CaGa₂Po₄ [I422, no. 97] by PBEsol -> formation energy -0.4 eV/atom
K3Rb3H4F2 [C2] by r2SCAN+D4+SOC -> formation energy -1.2 eV/atom
Sr₄Al₅Cd [Amm2, no. 38] by r2SCAN -> formation energy -0.2 eV/atom
K₂SrCd₂Te₄ [C2/m, no. 12] by HSE06 -> formation energy -1.1 eV/atom
In₂Al₂NSb₃ [Pmm2, no. 25] by MS1 -> formation energy -0.1 eV/atom
NbWCu₂Rh₂ [Imm2, no. 44] by HSE06 (remark: doubtful: it includes the strain energy of another functional's geometry) -> formation energy 0.1 eV/atom
Ta₅W₂ [R-3m, no. 166] by HSE06 -> formation energy -0.1 eV/atom
La₂Zn₁₇ [R-3m, no. 166] by PET-OMat-S (machine-learned potential) -> formation energy -0.3 eV/atom; vs experimental value: formation enthalpy = -473.2 kJ/mol, or -0.2581 eV/atom (powder, 298 K, solution calorimetry in liquid tin)
NbBi6O12 [R-3] by PBEsol -> formation energy -1.5 eV/atom
Ti₂Ir₂Co₂ZnGa [P-4m2, no. 115] by r2SCAN -> formation energy -0.6 eV/atom
HfZrTiSnS₈ [P2/m, no. 10] by LDA (remark: doubtful: it includes the strain energy of another functional's geometry) -> formation energy -1.3 eV/atom
Ag₂HgSnSe₂Te₂ [C2, no. 5] by LDA (remark: doubtful: it includes the strain energy of another functional's geometry) -> formation energy -0.1 eV/atom
Fe7Mn3 [P3m1] by PET-OMat-S (machine-learned potential) -> formation energy 0.0 eV/atom
Sc₄Bi₂PSe [P4/mmm, no. 123] by LDA -> formation energy -1.1 eV/atom
GePbC [I-4m2, no. 119] by r2SCAN -> formation energy 0.9 eV/atom
ZrWGe [P4/nmm, no. 129] by PBEsol -> formation energy -0.5 eV/atom
Fe₄Pt₃Mn [Pmmm, no. 47] by HSE06 (remark: doubtful: the cell isn't fully relaxed) -> formation energy -0.4 eV/atom
PbSi₆C₃Ge₄ [R3m, no. 160] by HSE06 (remark: doubtful: it includes the strain energy of another functional's geometry) -> formation energy 0.5 eV/atom
PbZrSe₃ [Pm-3m, no. 221] by PBEsol -> formation energy -0.7 eV/atom
ZnIn₃AsSe₄ [P1, no. 1], P1 ordered phase, 39% dissimilar pairs by LAK (remark: doubtful: it includes the strain energy of another functional's geometry) -> formation energy -0.7 eV/atom
Sr₃MnFeO₇ [Cmmm, no. 65] by HSE06 (remark: doubtful: it includes the strain energy of another functional's geometry) -> formation energy -2.3 eV/atom
Co₂Ag₂CuRh [C2/m, no. 12] by LDA (remark: doubtful: it includes the strain energy of another functional's geometry) -> formation energy 0.3 eV/atom
Mn₃B [Pnma, no. 62] by MACE-MPA-0 (machine-learned potential) -> formation energy -0.3 eV/atom
anti-La2O3-type trimagnesium dinitride by HSE06 (remark: doubtful: it includes the strain energy of another functional's geometry) -> formation energy -0.6 eV/atom; vs experimental value: Mg3N2 (Ia-3): formation enthalpy = -110.24 kcal/mol (298.15 K)